ordered GaTe$_{0.5}$S$_{0.5}$ in R3m (-2% strain applied along the [1$\bar{1}$00] axis) was studied in GW (G0W0 from r2SCAN), where its theoretical band gap equals 1.63 eV.

tetragonal lead(II) titanate in P4mm (shear strain of +1.5% between the [110] and [001] directions) was studied in TASK (remark: doubtful: the result may have an error that comes from the set-up or the analysis), where its electron effective mass equals 1.10 electron masses.

In the lab, SrGaSiH (P3m1) shows a volume of 19.00 Å³/atom (diffraction). SrGaSiH in P3m1 was studied in rev-vdW-DF2, where its volume equals 18.6 Å³ per atom.

Within r2SCAN+D3(BJ), Al$_6$Te$_2$Se$_3$S in P3m1 (+2% (0001) biaxial strain) is found to have a volume of 27.0 Å³ per atom.

Within PBEsol, Mg$_2$GdCu in I4/mmm (in the Mg$_2$GdAg lattice) is found to have a mean distance to the nearest neighbour of 3.027 Å and a mean distance from the Cu site to its 8 nearest neighbours of 3.027 Å.

FePtGa2 in P4/mmm was studied in SevenNet-0 (machine-learned potential), where its shear modulus (Hill average) equals 22.70 GPa, its Young's modulus (Hill average) equals 63.87 GPa, its elastic constant C11 equals 186.1 GPa, its elastic constant C12 equals 135.0 GPa, its elastic constant C13 equals 107.7 GPa and its elastic constant C33 equals 99.89 GPa.

Within r2SCAN, TaTi3C2Si2 in Pmm2 (at 9 GPa) (remark: doubtful: the average over energy may be far from the value at the Fermi level itself, and can even change the other way) is found to have a density of states within about 0.2 eV of the Fermi level of 0.482 states/eV per atom.

Within PET-OMat-S (machine-learned potential), UIrSi$_2$ in Immm is found to have a lowest optical phonon at the zone centre (negative if imaginary) of 36.09 cm⁻¹.

Within r2SCAN, Ru$_4$NiAl$_5$ in C2/m is found to have an elastic Debye temperature of 560.6 K.

Within rev-vdW-DF2+SOC, MnFe$_3$S$_4$ in P$\bar{4}$2m (in the MnFe$_3$Se$_4$ lattice) is found to have a density of states within about 0.2 eV of the Fermi level of 0.887 states/eV per atom, a largest spin moment on one atom of 2.051 μB and a largest orbital moment on one atom, in size of 0.071 μB.

InGaSbAs in Pm was studied in LDA, where its volume equals 27.7 Å³ per atom.

CoPdGe$_2$Si$_2$ in R$\bar{3}$m was studied in r2SCAN-L (remark: doubtful: it includes the strain energy of another functional's geometry), where its formation energy equals -0.07 eV per atom.

CeCuIn$_2$ in Cmcm was studied in SevenNet-l3i5 (machine-learned potential) (remark: doubtful: it relaxed to a cell whose proportions differ from the given one's by over 8%), where its lowest optical phonon at the zone centre (negative if imaginary) equals 35.26 cm⁻¹.

Hf2N2Se in Immm was studied in optB86b-vdW, where its bulk modulus equals 134 GPa.

Within LDA, boron monoselenide (BSe) in F$\bar{4}$3m is found to have a formation energy of 0.89 eV per atom.

Within SevenNet-l3i5 (machine-learned potential), Mg2Y3Al in P-3m1 is found to have a volume of 25.9 Å³ per atom.

MnReIr$_8$ in P4/m (↑↑↓) was studied in MS1 (remark: doubtful), where its energy relative to the parallel start equals 11.98 meV per Mn atom.

ReMo3O12 in Im-3m was studied in r2SCAN, where its volume equals 13.6 Å³ per atom.

Within optPBE-vdW, LuNi$_2$ in Fd$\bar{3}$m (in the ScNi$_2$ lattice) is found to have a density of states within about 0.2 eV of the Fermi level of 0.567 states/eV per atom and a largest spin moment on one atom of 0.000 μB.

La$_3$Mg$_4$Lu in P4/mmm (+1.5% (001) biaxial strain) was studied in HSE06, where its volume equals 30.5 Å³ per atom.

Zr5Si2C3 in R-3m (on the lattice of Zr5Ga2C3) was studied in optB86b-vdW (remark: doubtful), where its density of states within about 0.2 eV of the Fermi level equals 0.310 states/eV per atom.

Within PBEsol, InAl5P6 in C222 is found to have a theoretical band gap of 1.49 eV.

WRh$_4$ in I4/m was studied in SevenNet-l3i5 (machine-learned potential), where its bulk modulus equals 272 GPa.

Within MACE-MPA-0 (machine-learned potential), Co2V2Se3S3 in Pm is found to have a formation energy of -0.58 eV per atom.

SrPdF$_6$ in R$\bar{3}$m was studied in HSE06, where its theoretical band gap equals 4.31 eV.

YbHOSe in P21/m was studied in PBEsol (remark: 4f levels left out), where its shear modulus (Hill average) equals 29.34 GPa, its Young's modulus (Hill average) equals 77.64 GPa, its Poisson's ratio (Hill average) equals 0.323, its longitudinal speed of sound in a polycrystal equals 3.936 km/s and its transverse speed of sound in a polycrystal equals 2.011 km/s.

Within optB88-vdW, PdPtNiSi3 in Pmm2 is found to have a density of states within about 0.2 eV of the Fermi level of 0.337 states/eV per atom.

Ga2Al4P5As in Cm (+2% biaxial strain in the (001) plane) was studied in PBEsol, where its electron effective mass equals 0.36 electron masses.

Within r2SCAN, Co$_3$P$_2$O$_8$ in P$\bar{1}$ is found to have a formation energy of -1.87 eV per atom.

Within LDA, gamma-MoNi$_3$ is found to have a density of states within about 0.2 eV of the Fermi level of 0.793 states/eV per atom.

C$_4$H$_{16}$B$_5$NO$_{11}$ in P1 was studied in rVV10 (remark: doubtful: the cell isn't fully relaxed), where its electron effective mass equals 0.72 electron masses.

hexagonal tungstia in P6/mmm (shear strain of +2.25% between the [1$\bar{1}$00] and [0001] directions) was studied in HSE06 (remark: doubtful), where its hole mass (harmonic mean over directions) equals 1.738 m_e.